Simulation summary

W$_{3}$Re [Immm], +4.5% uniaxial strain along [001], other dimensions held by PBEsol -> calculated bandgap 0.00 eV; vs measured: unstrained W3Re (A15, Pm-3n): band gap 0 eV (a metal, no gap)
HfZrGe$_{2}$Se$_{8}$ [C222] by PBEsol -> d$_{max}$ from Zr to its first coordination shell 2.643 angstrom
SnSe2, sheet by PBE -> calculated bandgap 0.80 eV
Ga5AlSb6 [C222], -4.5% biaxial strain in the (001) plane by PBE -> d$_{max}$ from Al to its first coordination shell 2.653 angstrom, strain perpendicular to the (001) plane 3.762 %
SnHfSiO$_{6}$ [P222$_{1}$], P2221 order with 0% unlike pairs by PBE -> ΔH$_{f}$ -2.46 eV per atom
MgLiBi [F$\bar{4}$3m] by PBE -> K$_{0}$ 33 GPa
B2 FeAl, +1% uniaxial strain along [001] by PBEsol -> electronic DOS in a window of about ±0.2 eV centered on the Fermi energy 1.077 states/eV per atom, average Fermi velocity 3.179 10⁵ m/s, spin polarisation near the Fermi level -72.92 %, maximum local spin moment 0.735 μ_B, E$_{strained}$ − E$_{unstrained}$ 0.694 meV atom⁻¹, longitudinal stress in uniaxial tension (+) or compression (−) 1.852 GPa; vs measured: unstrained FeAl (Pm-3m): ordered moment 0 μB (for Fe)
YCo$_{4}$B [P6/mmm], spins ferromagnetic by PBE -> unit-cell parameter a 5.013 angstrom, unit-cell parameter c 6.829 angstrom, ρ 7.496 g/cm3, avg. NN distance r$_{NN}$ 2.254 angstrom; vs measured: YCo4B (CeCo4B type, P6/mmm): a = 5.026 Å (298 K)
Al$_{3}$N$_{2}$As [P3m1] by r2SCAN (remark: doubtful: it includes the strain energy of another functional's geometry) -> ΔH$_{f}$ -0.89 eV per atom
cubic BaZrO3 [Pm-3m], started as P4mm by rigid-ion Morse (force field) -> total-energy difference E − E_Pm$\bar{3}$m 0.00 meV atom⁻¹
Sn2GeSi [R3m], -1.2% uniaxial strain along [11-20] by WC -> electronic DOS in a window of about ±0.2 eV centered on the Fermi energy 0.204 states/eV per atom, average Fermi velocity 5.228 10⁵ m/s
Cu$_{2}$ZnSnS$_{4}$ [I$\bar{4}$], +1.5% uniaxial strain along [001], other dimensions held by PBEsol -> E$_{strained}$ − E$_{unstrained}$ 1.234 meV atom⁻¹, longitudinal stress in uniaxial tension (+) or compression (−) 1.546 GPa